* W2MoSe9 (tungsten molybdenum selenide) in P-3m1: DFT-PBEsol heat of formation 0.22 eV per atom
* Ga2AlPAs2 in Pm, biaxially strained by +1% in the (001) plane: SevenNet-0 (machine-learned potential) strain energy E_s 1.808 meV atom⁻¹, direction-averaged in-plane stress σ_ip (positive for tension) 1.252 GPa
* YCr4B4 (yttrium chromium boride) in Ccce: DFT-PBE net magnetization 0.00 Bohr magnetons per atom
* Al3P2As in Imm2, -2.25% [001] uniaxial strain, lateral dimensions fixed: GFN1-xTB (tight binding) strain energy E_s 3.445 meV atom⁻¹, uniaxial stress σ (positive in tension) -2.311 GPa
* Cs2Tl2I3Cl3 in R3m, biaxially strained by -0.5% in the (0001) plane: DFT-PBEsol directional harmonic mean hole mass ⟨1/m_h*⟩⁻¹ 0.655 m₀, strain energy E_s 0.198 meV atom⁻¹, direction-averaged in-plane stress σ_ip (positive for tension) -0.113 GPa
* Ga3AlSbPAs2 in Pm, biaxially strained by +0.75% in the (001) plane: DFT-PBEsol strain energy E_s 1.080 meV atom⁻¹, direction-averaged in-plane stress σ_ip (positive for tension) 1.074 GPa
* Ti4Fe2O (titanium iron oxide) in C2/m, under biaxial strain of +1.5% in the (001) plane, other dimensions fixed: DFT-PBE (remark: doubtful) average DOS within approximately ±0.2 eV of the Fermi level 0.955 states/eV per atom, strain energy E_s 6.141 meV atom⁻¹, direction-averaged in-plane stress σ_ip (positive for tension) 4.858 GPa
* GaAlP2 (gallium aluminum phosphide) in P-4m2, biaxially strained by +2% in the (001) plane: PET-OMAD-S (machine-learned potential) strain energy E_s 5.850 meV atom⁻¹, direction-averaged in-plane stress σ_ip (positive for tension) 2.275 GPa
* Ga2TeSe, nanosheet, +2% in-plane uniaxial strain perpendicular to the shortest lattice vector: DFT (LDA) wavenumber of the lowest-lying optical phonon at the Brillouin zone centre (negative if imaginary) 49.05 cm-1
* Pd3Ni5Si8 (palladium nickel silicide) in Cm: PET-OMat-S (machine-learned potential) wavenumber of the lowest-lying optical phonon at the Brillouin zone centre (negative if imaginary) 94.79 cm-1
* TaNbP2 (tantalum niobium phosphide) in P-6m2, under 8 GPa: PET-OMAD-S (machine-learned potential) V/N 14.9 Å3/atom
* CuVSSe in Pmm2, -0.5% biaxial strain in the (001) plane: DFT (LDA) average DOS within approximately ±0.2 eV of the Fermi level 0.448 states/eV per atom, ⟨v_F⟩ 2.529 10⁵ m/s, spin polarization near E_F 98.75 %, largest atomic spin magnetic moment 2.197 μ_B, strain energy E_s 0.245 meV atom⁻¹, direction-averaged in-plane stress σ_ip (positive for tension) -0.389 GPa
* La2NiTiO6 in Fm-3m: DFT-PBE (remark: not the ground state; doubtful: it includes the strain energy of another functional's geometry) heat of formation -2.77 eV per atom
* thorium diantimonide in P4/nmm, biaxially strained by -0.75% in the (110) plane: PET-OMat-S (machine-learned potential) strain energy E_s 1.772 meV atom⁻¹, direction-averaged in-plane stress σ_ip (positive for tension) -1.255 GPa
* PbSi7C8 in Pm: GFN1-xTB (tight binding) V/N 11.9 Å3/atom
* HfCo5NiGe6 (hafnium cobalt nickel germanide) in Cmm2, under 15 GPa: DFT (r2SCAN) V/N 12.0 Å3/atom
* Ni2PAs in C2/m, under 4 GPa: DFT-PBEsol V/N 12.7 Å3/atom
* YBi2O4Cl in P4/mmm, +2.25% uniaxial strain along [001]: DFT (LDA) calculated band gap 1.39 eV; vs experiment: unstrained YBi2O4Cl (P4/mmm): band gap = 2.5 eV (powder, diffuse reflectance)
* Mg2AgCd intermetallic in Fm-3m, ε_[111] = -2%, uniaxial: DFT-PBEsol average DOS within approximately ±0.2 eV of the Fermi level 0.274 states/eV per atom, ⟨v_F⟩ 12.54 10⁵ m/s, strain energy E_s 3.129 meV atom⁻¹, uniaxial stress σ (positive in tension) -2.695 GPa
* titanium(IV) oxide in P3221, biaxially strained by +2.4% in the (11-20) plane: DFT-PBEsol lattice parameter a 5.772 angstrom, length of lattice vector c 6.424 angstrom, ρ_calc 2.209 g cm⁻³, mean NN distance 1.814 angstrom, shortest center-to-vertex distance in the Ti coordination polyhedron 1.809 angstrom, distance from titanium to the furthest atom in its first coordination sphere 1.821 angstrom; vs experiment: unstrained TiO2 (tetragonal 4/mmm): density = 4250 kg/m³ (single crystal)
* PdNi intermetallic in R-3m, ε_[11-20] = -1.5%, uniaxial: MEAM (force field) strain energy E_s 1.798 meV atom⁻¹, uniaxial stress σ (positive in tension) -3.022 GPa
* Cd2STe in R3m, ε_[1-100] = +3%, uniaxial: PET-MAD-S 1.6+D3(BJ) (machine-learned potential) strain energy E_s 3.416 meV atom⁻¹, uniaxial stress σ (positive in tension) 1.241 GPa
* SiGe in Cm, -3% biaxial strain in the (010) plane: vdW-DF-C09 calculated band gap 0.00 eV; vs experiment: Si0.5Ge0.5 (alloy, amorphous): optical gap = 1.45 eV (film, hydrogenated a-Si,Ge:H, about 50 at.% Ge, glow discharge, Tauc plot)
* Cd6S3SeTe2 in P3m1, +1.5% uniaxial strain along [11-20], other dimensions held: PET-OMAD-S (machine-learned potential) strain energy E_s 1.346 meV atom⁻¹, uniaxial stress σ (positive in tension) 1.020 GPa
* GeZr2O6 in C222: MACE-MPA-0+D3(BJ) (machine-learned potential) wavenumber of the lowest-lying optical phonon at the Brillouin zone centre (negative if imaginary) -59.95 cm-1
* boron nitride in P-6m2: r2SCAN+rVV10 (remark: doubtful) directional harmonic mean hole mass ⟨1/m_h*⟩⁻¹ 0.943 m₀
* TiMoB3 (titanium molybdenum boride) in Cmcm: DFT-PBE (remark: doubtful: it includes the strain energy of another functional's geometry) heat of formation -0.61 eV per atom
* TiSi2O6 in C2, biaxially strained by +0.5% in the (100) plane: DFT-PBEsol (remark: without LO-TO splitting) highest phonon wavenumber at q = 0 (without LO–TO splitting) 1097 cm-1
* KGaHg2 intermetallic in F-43m, fixed KIn2Ga cell: DFT-PBEsol average DOS within approximately ±0.2 eV of the Fermi level 0.435 states/eV per atom, ⟨v_F⟩ 8.678 10⁵ m/s, elastic constant C11 26.35 GPa, elastic constant C12 22.56 GPa, elastic constant C44 -9.95 GPa
* CaPbSn2O6 in Amm2: MACE-MPA-0 (machine-learned potential) wavenumber of the lowest-lying optical phonon at the Brillouin zone centre (negative if imaginary) -28.46 cm-1
* InGaPAs in R3m, -0.75% biaxial strain in the (0001) plane: DFT (LDA) (remark: without LO-TO splitting) highest phonon wavenumber at q = 0 (without LO–TO splitting) 325 cm-1
* GdYN2 (gadolinium yttrium nitride) in P-6m2, under 5 GPa: AM05+U V/N 16.7 Å3/atom